CuSc4AlTe8 (P-42m, tetragonal); PET-OMat-S (machine-learned potential) (remark: without LO-TO splitting); highest optical phonon frequency at Γ 294 cm⁻¹
Fe3CoPd2 (C2/m, monoclinic); DFT (r2SCAN) (remark: without LO-TO splitting); highest optical phonon frequency at Γ 257 cm⁻¹
RuFe2AlC (P4/mmm, tetragonal); DFT (PBEsol) (remark: without LO-TO splitting); highest optical phonon frequency at Γ 689 cm⁻¹
La2ErAg (I4/mmm); MACE-MPA-0 (machine-learned potential) (remark: without LO-TO splitting); highest optical phonon frequency at Γ 97 cm⁻¹
Lu3Si5N9O (Pbcm); DFT (r2SCAN) (remark: without LO-TO splitting); highest optical phonon frequency at Γ 1197 cm⁻¹
Ta3Co2Cu3 (P-62m, hexagonal); MACE-MPA-0 (machine-learned potential) (remark: without LO-TO splitting); highest optical phonon frequency at Γ 231 cm⁻¹
MoIrRu3Ni3 (P-4m2, tetragonal); DFT (r2SCAN) (remark: without LO-TO splitting); highest optical phonon frequency at Γ 231 cm⁻¹
K2TeAt6 (I4/m, tetragonal); PET-MAD-S 1.6 (machine-learned potential) (remark: without LO-TO splitting); highest optical phonon frequency at Γ 130 cm⁻¹
C30H32N2O2 (P-1, triclinic); HSE06+D3(BJ) (remark: doubtful: the cell isn't fully relaxed; without LO-TO splitting); highest optical phonon frequency at Γ 3239 cm⁻¹
ZrTi5C4 (P3m1); MACE-MPA-0 (machine-learned potential) (remark: without LO-TO splitting); highest optical phonon frequency at Γ 630 cm⁻¹
cubic Laves phase YCo2 (Fd-3m); optPBE-vdW (remark: doubtful: the cell isn't fully relaxed; without LO-TO splitting); highest optical phonon frequency at Γ 251 cm⁻¹
Ti3GaN (Cmcm); DFT (r2SCAN) (remark: without LO-TO splitting); highest optical phonon frequency at Γ 598 cm⁻¹
GaAlPSb (P3m1, trigonal), [0001]–[11-20] shear strain: +2.25%; DFT (PBEsol) (remark: without LO-TO splitting); highest optical phonon frequency at Γ 416 cm⁻¹
MgHfCu4 (F-43m, cubic); PET-OMAD-S (machine-learned potential) (remark: without LO-TO splitting); highest optical phonon frequency at Γ 313 cm⁻¹
AuInSn (C2/m, monoclinic); DFT (PBEsol) (remark: without LO-TO splitting); highest optical phonon frequency at Γ 147 cm⁻¹
In7PN4Sb2 (R3m, rhombohedral); SevenNet-l3i5 (machine-learned potential) (remark: without LO-TO splitting); highest optical phonon frequency at Γ 481 cm⁻¹
Co6PtNi (C2/m, monoclinic); DFT (PBEsol) (remark: without LO-TO splitting); highest optical phonon frequency at Γ 261 cm⁻¹
AuAg4 (Immm, orthorhombic); DFT (PBEsol) (remark: without LO-TO splitting); highest optical phonon frequency at Γ 166 cm⁻¹
In3Al2BAs6 (P3m1); MACE-MPA-0 (machine-learned potential) (remark: without LO-TO splitting); highest optical phonon frequency at Γ 467 cm⁻¹
Ca2NiPdO6 (R3, rhombohedral); PET-OMat-S (machine-learned potential) (remark: without LO-TO splitting); highest optical phonon frequency at Γ 623 cm⁻¹
SrPbO2 (P-3m1, trigonal); DFT (PBEsol) (remark: without LO-TO splitting); highest optical phonon frequency at Γ 455 cm⁻¹
C5H8BrIN2OSe (P-1); HSE06+D3(BJ) (remark: without LO-TO splitting); highest optical phonon frequency at Γ 3452 cm⁻¹
BiSbO4 (Cmc2_1, orthorhombic); DFT (PBEsol) (remark: without LO-TO splitting); highest optical phonon frequency at Γ 783 cm⁻¹; vs experiment: BiSbO4 (C2/c): highest zone-centre phonon = 783 cm⁻¹ (powder, Raman)
Hf2ZrTiO8 (I-42m, tetragonal); DFT (PBEsol) (remark: without LO-TO splitting); highest optical phonon frequency at Γ 731 cm⁻¹